We ran rVV10 on C8H7BrO2 (space group P-1) (at 4 GPa) and found that its lowest optical phonon frequency at Γ (imaginary shown as negative) is 61.26 cm⁻¹. We ran MACE-MPA-0 (machine-learned potential) on MgSc2CSn (space group P4/mmm) and found that its cell volume per atom is 17.9 A^3/atom. We ran GW (G0W0 from HSE06) on PtRb2C6N6 (space group P-31m) (on the lattice of K2PtC6N6) and found that its calculated direct band gap is 9.787 eV. When FeMgLiO3 (space group Imm2) (+1.5% uniaxial strain along [001]) is calculated with HSE, the largest local magnetic moment (spin contribution) is 4.165 μB. We ran LDA on AlCuF4 (space group P-43m) and found that its lowest optical phonon frequency at Γ (imaginary shown as negative) is 67.10 cm⁻¹. When TiSrBaSe4 (space group P2_1/m) is calculated with vdW-DF3-opt1 (remark: doubtful), the directional harmonic mean hole mass ⟨1/mh*⟩⁻¹ is 0.814 m_e. When PbZnO3 (space group R3c) (on the lattice of ZnMoO3) is calculated with GGA-PBEsol, the avg. NN distance rNN is 1.964 angstrom and the mean distance d_avg of the 6 nearest atoms from the Pb site is 2.140 angstrom. We ran EV93 on C4Cl4S3 (space group P-1) (at 3 GPa) and found that its directional harmonic mean hole mass ⟨1/mh*⟩⁻¹ is 3.394 m_e. We ran r²SCAN on MoCr4Hf2Ta (space group Pmmm) and found that its crystal density is 11.56 g/cc, its avg. NN distance rNN is 2.625 angstrom, its lattice parameter along the a axis is 4.227 angstrom, its cell length b is 4.526 angstrom, its cell length c is 6.320 angstrom and its mean distance d_avg of the 8 nearest atoms from the Hf site is 2.699 angstrom. We ran rVV10 on C10H4Cl2N2S (space group P-1) and found that its cell volume per atom is 12.4 A^3/atom. When it is measured, the volume is 13.25 Å³/atom (299 K, diffraction). When Ir4FeBa2Ge3 (space group P-4m2) is calculated with GGA-PBEsol, the net magnetization is 0.35 μB/atom. When Hg2PdK2Cl8 (space group C2/m) is calculated with SCAN (remark: doubtful), the electron effective mass m* is 1.82 m_e. When Bi2Sc6SbTe3 (space group C2/m) (-4.5% biaxial strain in the (001) plane) is calculated with PET-MAD-S 1.6 (machine-learned potential), the cell volume per atom is 24.9 A^3/atom. We ran vdW-DF-cx on NiPt2Fe (space group Pmmm) and found that its cell volume per atom is 13.3 A^3/atom. When SnGe3Pb6 (space group I-4m2) (+1.5% biaxial strain in the (001) plane) is calculated with PET-MAD-S 1.6 (machine-learned potential), the energy relative to the unstrained structure is 2.594 meV per atom and the average in-plane stress (σxx + σyy)/2 (tensile > 0) is 0.769 GPa. We ran r²SCAN on MnRb2H4 (space group I4/mmm) (on the lattice of Rb2MgH4) and found that its net magnetization is 0.71 μB/atom. When ScAgF4 (space group P4/mmm) is calculated with r²SCAN, the median optical transition energy E_med is 9.778 eV. We ran EAM (force field) on CuCoTi (space group I4mm) (remark: doubtful: it relaxed to a cell whose proportions differ from the given one's by over 8%) and found that its lowest optical phonon frequency at Γ (imaginary shown as negative) is 213.5 cm⁻¹. We ran MACE-MPA-0 (machine-learned potential) on La2BiAs (space group P4/mmm) and found that its E_f is -1.25 eV atom⁻¹. We ran SCAN on HfFe6Ge6 (space group P6/mmm) and found that its density of states N(E) averaged over approximately EF ± 0.4 eV is 0.508 states/eV per atom, its DOS spin polarization near EF is -13.46 % and its largest local magnetic moment (spin contribution) is 2.318 μB. When HfFe6Ge6 (P6/mmm) is measured, the ordered moment is 1.9 μB (for Fe, at a low temperature, by neutron diffraction, on a powder). We ran LDA on CrVO4-type GaPO4 (space group Cmcm) (on the lattice of AlPO4) and found that its calculated band gap is 3.58 eV. Measurements on unstrained GaPO4 (P3121) find a band gap of 7.1 eV. We ran r²SCAN on Al4CuNi2 (space group R-3m) and found that its E_f is -0.25 eV atom⁻¹. When MgSb4 (space group P2_1/c) is calculated with GGA-PBEsol, the crystal density is 5.500 g/cc, the avg. NN distance rNN is 2.842 angstrom, the lattice parameter along the a axis is 5.819 angstrom, the cell length b is 6.085 angstrom, the cell length c is 8.830 angstrom and the angle β between the conventional lattice vectors a and c is 99.08 °. When Ga3PtRu2 (space group P4/mmm) is calculated with LDA, the density of states N(E) averaged over approximately EF ± 0.2 eV is 0.485 states/eV per atom.